DFT results

Formula & Space group & System & experimental value & Functional & Remark & Result \\
\hline
CdZn₄S₂Se₃ & R3m, rhombohedral & (112̄0) surface, 6.0 Å film & - & HISS & - & IP 6.7 eV \\
Ag₂RhAu & Cmmm, orthorhombic & - & - & AM05 & - & net magnetic moment μ 0.1 μ_B/atom \\
WMo₂Se₆ & Cm, monoclinic & - & - & r2SCAN+D3(BJ) & - & average layer-to-layer distance 6.502 angstrom \\
Ag4CuAuN2Te8 & P-4 & - & - & PBEsol & doubtful: the cell and its end members may not have kept one structure & E_mix (ref. Ag₂CuNTe₄ and Ag₂AuNTe₄, both P4̄21m) 0.121 meV per atom \\
Nb4O5 & P42/nmc & (001) surface, 9.6 Å film & - & r2SCAN+SOC & - & E_vac − E_F 4.2 eV \\
InBiO2 & P63/mmc & (10-10) surface, 14.5 Å film & - & HISS & - & calculated E_g 0.0 eV \\
HfZr3S4Se4 & P1 & neutral Se interstitial, 24-atom cell & - & r2SCAN+D3(BJ) & - & largest displacement of a host atom 0.945 angstrom \\
AuCu₅Sn₆ & R3̄, rhombohedral & (112̄0) surface, 7.2 Å film & - & PBEsol & - & E_vac − E_F 4.3 eV \\
LiO (lithium peroxide) & Pnma, orthorhombic & (010) surface, 9.8 Å film & - & HSE12s & - & electron affinity (EA) 1.9 eV \\
AlVO₃ & C2/m, monoclinic & - & - & HSE06 & - & calculated E_g 2.4 eV \\
In₃GaTeSe₃ & R3m, rhombohedral & - & - & HSE06+D3(BJ) & - & calculated largest energy gap near the Fermi level 0.789 eV; calculated HOMO-LUMO gap 0.789 eV \\
Hf₃S₄Te₂ & P3̄m1, trigonal & Te_Hf (q = 0) defect (3-fold site), 36-atom cell & - & r²SCAN & - & density of states within about 0.4 eV of the Fermi energy 0.146 states/eV per atom \\
Ta₃WMo₂ & P4/mmm, tetragonal & - & - & SevenNet-0 (machine-learned potential) & - & ΔH_f -0.3 eV per atom \\
In3AlAs3Sb & Pm & neutral In-on-Sb antisite, 32-atom cell & - & r²SCAN & - & mean outward NN displacement Δr around the defect -0.035 angstrom; largest displacement of a host atom 0.388 angstrom \\
LaPdZn2Si & Imm2 & - & - & r2SCAN+SOC & - & ΔH_f -0.7 eV per atom \\
Ti₅Te₈ & C2/m, monoclinic & Cᵢ (q = 0) defect, 26-atom cell & - & HSE12s & - & density of states within about 0.4 eV of the Fermi energy 0.391 states/eV per atom \\
V5W4Cr & P4/mmm & (101) surface, 11.8 Å film & - & vdW-DF-cx & - & E_vac − E_F 3.4 eV \\
AgPd₃Au₂Sn₈ & Pm, monoclinic & - & - & PBEsol & - & ΔH_f -0.3 eV per atom \\
ScGe₂ (scandium digermanide) & Cmcm, orthorhombic & Al_Ge defect (next to 2 Ge and 6 Sc), 1 in 36 & - & HSE06 & - & density of states within about 0.4 eV of the Fermi energy 0.321 states/eV per atom \\
Mg₃La₂Co₂ & C2/m, monoclinic & - & - & MACE-MPA-0 (machine-learned potential) & - & Hill-averaged shear modulus G_H 12.57 GPa; modulus of elasticity (Hill average) 34.52 GPa; VRH Poisson's ratio 0.373; polycrystalline longitudinal elastic wave velocity v_l 3.539 km s⁻¹; S-wave velocity of the polycrystalline material 1.595 km s⁻¹; elastic Debye temperature θ_D 189.7 K \\
HfAlC₂ & P4/mmm, tetragonal & - & - & optB88-vdW & - & calculated E_g 0.0 eV \\
Au9Cu2Ag & Cmmm & - & - & PBEsol & - & mean interatomic distance between silver and its 12 nearest neighbouring atoms 2.797 angstrom \\
V4Cr5 & I4/mmm & (100) surface, 8.6 Å film & - & r²SCAN & - & E_surf 3.7 J m-2 \\
zinc-blende GaN & F-43m & - & GaN (P63mc): volume = 11.52 Å³/atom (diffraction) & r²SCAN & - & average volume per atom 11 Å³ per atom \\